Computed values

Task: estimate the DFT (PBEsol) result for Co2PtCu intermetallic in Pmmm.
Answer: lattice parameter a 2.595 Å, length of lattice vector b 3.643 Å, c-axis lattice parameter 5.061 Å, calculated density 13.06 g/cm³ and mean distance to the closest neighbouring atom 2.451 Å

Task: estimate the r2SCAN+D3(BJ) result for 1T-TiS2.
Answer: lattice parameter a 3.403 Å, c-axis lattice parameter 5.684 Å, calculated density 3.261 g/cm³, mean distance to the closest neighbouring atom 2.416 Å and shortest distance between titanium and a neighbouring atom 2.416 Å
In the lab, TiS2 (P-3m1) shows a = 3.4 Å (powder X-ray diffraction) and a density of 3.28 g/cm³.

Task: estimate the HSE06 hybrid DFT result for BaCaMg4Sb4 in Cmme.
Answer: lattice parameter a 6.350 Å, length of lattice vector b 14.61 Å, c-axis lattice parameter 12.68 Å, calculated density 4.303 g/cm³ and mean distance to the closest neighbouring atom 2.998 Å

Task: estimate the DFT (PBEsol) result for YGe2TaO8 in I-4m2 (+3% uniaxial strain along [001]).
Answer: lattice parameter a 6.714 Å, c-axis lattice parameter 6.422 Å, calculated density 6.231 g/cm³, mean distance to the closest neighbouring atom 1.840 Å, shortest Y–X distance (X in the first shell) 2.191 Å and d_max from Y to its first coordination shell 2.424 Å

Task: estimate the r2SCAN meta-GGA result for Lu4CuIn3 in P4/mmm.
Answer: lattice parameter a 3.409 Å, c-axis lattice parameter 16.05 Å, calculated density 9.863 g/cm³, mean distance to the closest neighbouring atom 3.100 Å, shortest Cu–X distance (X in the first shell) 2.915 Å and d_max from Cu to its first coordination shell 2.915 Å

Q: What does r2SCAN+D3(BJ) give for C7H11NO5 in P-1 (+1% uniaxial strain along [010])?
A: The lattice parameter a is 6.598 Å, the length of lattice vector b is 7.070 Å, the c-axis lattice parameter is 9.691 Å, the calculated density is 1.520 g/cm³, the mean distance to the closest neighbouring atom is 1.093 Å and the shortest C–X distance (X in the first shell) is 1.079 Å.

Q: What does r2SCAN meta-GGA give for scandium gallium niobium oxide (ScGaNb2O8) in P-1?
A: The lattice parameter a is 4.724 Å, the length of lattice vector b is 5.640 Å, the c-axis lattice parameter is 10.05 Å, the calculated density is 5.314 g/cm³, the mean distance to the closest neighbouring atom is 1.931 Å and the shortest Ga–X distance (X in the first shell) is 1.961 Å.

Q: What does DFT (PBEsol) give for magnesium cobalt copper oxide (Mg2CoCu3O6) in Pm (spins parallel)?
A: The lattice parameter a is 3.107 Å, the length of lattice vector b is 4.026 Å, the c-axis lattice parameter is 9.300 Å, the calculated density is 5.638 g/cm³ and the mean distance to the closest neighbouring atom is 1.938 Å.

Task: estimate the DFT (PBEsol) result for copper indium aluminum oxide (Cu2InAlO4) in P2/m (at 3 GPa).
Answer: lattice parameter a 5.368 Å, length of lattice vector b 3.031 Å, c-axis lattice parameter 5.950 Å, calculated density 5.997 g/cm³, mean distance to the closest neighbouring atom 1.875 Å and shortest O–X distance (X in the first shell) 1.821 Å

Task: estimate the r2SCAN meta-GGA result for D019 Ti3Sn in P63/mmc.
Answer: lattice parameter a 5.891 Å, c-axis lattice parameter 4.753 Å, calculated density 6.099 g/cm³, mean distance to the closest neighbouring atom 2.916 Å, shortest Ti–X distance (X in the first shell) 2.910 Å and d_max from Ti to its first coordination shell 2.981 Å
Experiment gives it a = 5.916, c = 4.764 Å (hexagonal D0_19, literature value) and a density of 6 g/cm³.

Task: estimate the r2SCAN meta-GGA result for YLuAu6 intermetallic in Pmm2.
Answer: lattice parameter a 4.984 Å, length of lattice vector b 6.132 Å, c-axis lattice parameter 5.086 Å, calculated density 15.44 g/cm³, mean distance to the closest neighbouring atom 2.937 Å and shortest Y–X distance (X in the first shell) 2.982 Å

Task: estimate the HSE06 hybrid DFT result for AgPS in Pnma (at 0.5 GPa).
Answer: lattice parameter a 11.98 Å, length of lattice vector b 3.523 Å, c-axis lattice parameter 5.898 Å, calculated density 4.559 g/cm³, mean distance to the closest neighbouring atom 2.183 Å and shortest P–X distance (X in the first shell) 2.056 Å

Task: estimate the HSE06 hybrid DFT result for cesium scandium sulfide (CsScS2) in P6_3/mmc (at 2 GPa).
Answer: lattice parameter a 3.827 Å, c-axis lattice parameter 15.66 Å, calculated density 4.044 g/cm³, mean distance to the closest neighbouring atom 2.794 Å, shortest Cs–X distance (X in the first shell) 3.366 Å and d_max from Cs to its first coordination shell 3.366 Å

Q: What does DFT (PBEsol) give for Fe6CoPt2Ni3 intermetallic in P4mm?
A: The lattice parameter a is 2.609 Å, the c-axis lattice parameter is 20.76 Å, the calculated density is 11.28 g/cm³ and the mean distance to the closest neighbouring atom is 2.498 Å.

Q: What does HSE06+D3 give for CO2 in R-3m (at 1.5 GPa)?
A: The lattice parameter a is 5.145 Å, the calculated density is 1.823 g/cm³, the mean distance to the closest neighbouring atom is 1.162 Å, the shortest O–X distance (X in the first shell) is 1.162 Å and the d_max from O to its first coordination shell is 1.162 Å.
In the lab, CO2 (dry ice, Pa-3) at ambient pressure shows a density of 1560 kg/m³.

Task: estimate the r2SCAN meta-GGA result for calcium nickel oxide (CaNiO2) in P4/mmm.
Answer: lattice parameter a 3.764 Å, c-axis lattice parameter 3.206 Å, calculated density 4.780 g/cm³, mean distance to the closest neighbouring atom 2.030 Å, shortest Ca–X distance (X in the first shell) 2.472 Å and d_max from Ca to its first coordination shell 2.472 Å

Q: What does r2SCAN+rVV10 give for ZnPb2O2Cl2 in C2/m (+1.5% biaxial strain in the (001) plane)?
A: The lattice parameter a is 11.67 Å, the length of lattice vector b is 3.847 Å, the c-axis lattice parameter is 7.418 Å, the calculated density is 6.891 g/cm³, the mean distance to the closest neighbouring atom is 2.253 Å and the shortest Cl–X distance (X in the first shell) is 2.681 Å.

Q: What does DFT (PBEsol) give for sodium nickel oxide (Na3NiO2) in P4_2/mnm (no spin)?
A: The lattice parameter a is 5.489 Å, the c-axis lattice parameter is 6.082 Å, the calculated density is 2.893 g/cm³ and the mean distance to the closest neighbouring atom is 2.051 Å.

Task: estimate the HSE06+D3 result for Bi5SbS4Te5 in P3m1 (+2% biaxial strain in the (0001) plane).
Answer: lattice parameter a 4.276 Å, c-axis lattice parameter 29.38 Å, calculated density 6.899 g/cm³, mean distance to the closest neighbouring atom 2.933 Å, shortest Te–X distance (X in the first shell) 2.975 Å and d_max from Te to its first coordination shell 3.249 Å

Task: estimate the rVV10 result for C10H10Br2N2 in P-1 (at 1 GPa).
Answer: lattice parameter a 6.393 Å, length of lattice vector b 7.015 Å, c-axis lattice parameter 7.043 Å, calculated density 2.025 g/cm³, mean distance to the closest neighbouring atom 1.199 Å and shortest C–X distance (X in the first shell) 1.086 Å
When C10H10Br2N2 (P-1) is measured, a = 4.897, b = 7.654, c = 7.971 Å (single crystal, 293 K, single-crystal X-ray diffraction, on the paper's own axes).

Q: What does DFT (PBE) give for PrNiP in P63/mmc?
A: The lattice parameter a is 3.979 Å and the c-axis lattice parameter is 16.36 Å.

Task: estimate the r2SCAN meta-GGA result for SnZrLaKO6 in I-4 (+2% biaxial strain in the (110) plane).
Answer: lattice parameter a 5.742 Å, c-axis lattice parameter 8.467 Å, calculated density 5.759 g/cm³, mean distance to the closest neighbouring atom 2.191 Å, shortest K–X distance (X in the first shell) 2.788 Å and d_max from K to its first coordination shell 3.578 Å

Q: What does HSE06 hybrid DFT give for ZnCd3S2Te2 in R3m (-1% biaxial strain in the (0001) plane)?
A: The lattice parameter a is 4.281 Å, the c-axis lattice parameter is 42.77 Å, the calculated density is 5.299 g/cm³, the mean distance to the closest neighbouring atom is 2.541 Å, the shortest Cd–X distance (X in the first shell) is 2.529 Å and the d_max from Cd to its first coordination shell is 2.831 Å.

Task: estimate the HSE06 hybrid DFT result for lanthanum platinum oxide (La4PtO8) in Cmmm (at 6 GPa).
Answer: lattice parameter a 5.417 Å, length of lattice vector b 12.49 Å, c-axis lattice parameter 5.297 Å, calculated density 8.145 g/cm³, mean distance to the closest neighbouring atom 2.118 Å and shortest O–X distance (X in the first shell) 1.948 Å

Q: What does DFT (PBEsol) give for cesium thulium sulfide (CsTmS2) in R-3m (+2% biaxial strain in the (0001) plane)?
A: The lattice parameter a is 4.104 Å, the c-axis lattice parameter is 23.32 Å, the calculated density is 5.358 g/cm³, the mean distance to the closest neighbouring atom is 2.919 Å, the shortest Cs–X distance (X in the first shell) is 3.449 Å and the d_max from Cs to its first coordination shell is 3.449 Å.
In the lab, unstrained CsTmS2 (R-3m) shows a = 4.022, c = 23.941 Å.

Q: What does HSE06 hybrid DFT give for Ag4CuAuNb2Te8 in I-4m2 (at 3 GPa)?
A: The lattice parameter a is 8.790 Å, the c-axis lattice parameter is 11.97 Å, the calculated density is 6.816 g/cm³, the mean distance to the closest neighbouring atom is 2.637 Å, the shortest Cu–X distance (X in the first shell) is 2.540 Å and the d_max from Cu to its first coordination shell is 2.540 Å.

Task: estimate the r2SCAN meta-GGA result for Ge3Si3C2 in Pm (+0.5% biaxial strain in the (001) plane).
Answer: lattice parameter a 5.978 Å, length of lattice vector b 3.532 Å, c-axis lattice parameter 6.184 Å, calculated density 4.149 g/cm³, mean distance to the closest neighbouring atom 1.993 Å and shortest C–X distance (X in the first shell) 1.581 Å

Task: estimate the r2SCAN meta-GGA result for zirconium titanium arsenide (Zr3TiAs4) in P3m1 (at 7.5 GPa).
Answer: lattice parameter a 3.711 Å, c-axis lattice parameter 12.51 Å, calculated density 6.914 g/cm³, mean distance to the closest neighbouring atom 2.610 Å, shortest As–X distance (X in the first shell) 2.501 Å and d_max from As to its first coordination shell 2.741 Å

Task: estimate the r2SCAN meta-GGA result for W2Co3PtNi2 in Pmm2 (+1.5% uniaxial strain along [001]).
Answer: lattice parameter a 3.476 Å, length of lattice vector b 5.252 Å, c-axis lattice parameter 5.330 Å, calculated density 14.62 g/cm³, mean distance to the closest neighbouring atom 2.500 Å and shortest Co–X distance (X in the first shell) 2.464 Å

Q: What does r2SCAN meta-GGA give for KLiZn3O4 in Cm?
A: The lattice parameter a is 11.52 Å, the length of lattice vector b is 3.321 Å, the c-axis lattice parameter is 8.101 Å, the calculated density is 4.593 g/cm³, the mean distance to the closest neighbouring atom is 2.028 Å and the lattice parameter β (conventional cell) is 134.4 °.

Q: What does DFT (PBEsol) give for strontium calcium sulfide (Sr3CaS4) in P4/mmm?
A: The lattice parameter a is 4.178 Å, the c-axis lattice parameter is 11.79 Å, the calculated density is 3.479 g/cm³ and the mean distance to the closest neighbouring atom is 2.904 Å.

Task: estimate the r2SCAN meta-GGA result for Cd2Ge2PBi2As in P1 (P1 order with 67% unlike pairs).
Answer: lattice parameter a 6.245 Å, length of lattice vector b 6.287 Å, c-axis lattice parameter 7.210 Å, calculated density 6.447 g/cm³ and mean distance to the closest neighbouring atom 2.520 Å